Simulation summary

IrRu₄Ni₃ (P2/m, #10) by DFT-PBEsol => elastic Debye temperature θ_D 504.8 K
MgLa₃O (Pmmm, #47) by hybrid DFT (HSE06) => elastic Debye temperature θ_D 242.5 K
Pt₁₀PbGe (Pmmm, #47), on the lattice of Pt10SnPb by DFT-PBEsol => elastic Debye temperature θ_D 193.3 K
Pb₂Sn₃O₈ (C2/m, #12), on the lattice of Ca2Sn3O8 by DFT-PBEsol => elastic Debye temperature θ_D 243.8 K
Al₂B₄SbAs₅ (Cm, #8) by SevenNet-l3i5 (machine-learned potential) => elastic Debye temperature θ_D 373.1 K
BaSrCuO₂F₂ (Cmcm, #63) by DFT-PBEsol => elastic Debye temperature θ_D 369.8 K
ZrCoNi (Cmcm, #63) by hybrid DFT (HSE06) => elastic Debye temperature θ_D 366.0 K
MgSbTe₂Br (C2/m, #12), on the lattice of MgSbTe2I by DFT (r2SCAN) => elastic Debye temperature θ_D 153.0 K
CsHg2AlTe4 (I222) by DFT-PBEsol => elastic Debye temperature θ_D 111.4 K
Mo4Al3 (Fmmm) by DFT-PBEsol => elastic Debye temperature θ_D 464.3 K
BaZrO₃ (I4/mcm, #140) by DFT (r2SCAN) (remark: doubtful: two programs disagree under PBEsol) => elastic Debye temperature θ_D 528.9 K; vs lab value: BaZrO3 (Pm-3m): Debye temperature 544 K (from elastic constants, ultrasonic pulse echo)
TaNi (Pnma, #62) by DFT-PBEsol => elastic Debye temperature θ_D 307.8 K